1. simple cubic Sb: LDA volume 28.4 Å³ per atom; vs experiment: volume = 31.55 Å³/atom (diffraction)
2. C1 Li2 Mg2 O1 (#160): GGA-PBE volume 11.9 Å³ per atom
3. C6 Si5 Sn1 (#156), under 3 GPa pressure: GFN1-xTB (tight binding) volume 11.4 Å³ per atom
4. Zr2FeBiTe2 (P-4m2), +3% biaxial strain in the (001) plane: MACE-MPA-0 (machine-learned potential) volume 23.7 Å³ per atom